LDA run on orthorhombic Sc₂Se₂Te [Immm], (001) in-plane biaxial strain of +1% finished: atomic volume = 25 Å^3/atom
HISS run on monoclinic Cu₂La₃Sn₄ [C2/m], (100) in-plane biaxial strain of -1% finished: atomic volume = 26 Å^3/atom
PBEsol run on tetragonal Pb₅S₂SeTe₂ [I4mm] finished: atomic volume = 30 Å^3/atom
PBEsol run on triclinic AgAu₃Hg₄S₄ [P1̄], (100) in-plane biaxial strain of -1.5% finished: atomic volume = 23 Å^3/atom
HSE06 run on tetragonal CrPt₆V [P4/mmm], (001) in-plane biaxial strain of +0.75% finished: atomic volume = 15 Å^3/atom
PBEsol run on trigonal Al₃AsPSb [P3m1] finished: atomic volume = 24 Å^3/atom
r2SCAN run on rhombohedral HgS₂Se₂Zn₃ [R3m] finished: atomic volume = 23 Å^3/atom
r2SCAN run on rhombohedral Pb₃Sr [R3̄m] finished: atomic volume = 32 Å^3/atom; vs observed: Pb3Sr (P4/mmm): volume = 30.84 Å³/atom (diffraction)
PBEsol run on BaPt3B [P4mm] finished: atomic volume = 17 Å^3/atom
HSE06+D3 run on rhombohedral COS [R3m] finished: atomic volume = 23 Å^3/atom
PBEsol run on tetragonal InMg₂Rh₃ [P4/mmm] finished: atomic volume = 15 Å^3/atom
SevenNet-0+D3(BJ) (machine-learned potential) run on triclinic C₄H₂₀Cl₆Ir₂O₆ [P1̄], (001) in-plane biaxial strain of +1.6% finished: atomic volume = 11 Å^3/atom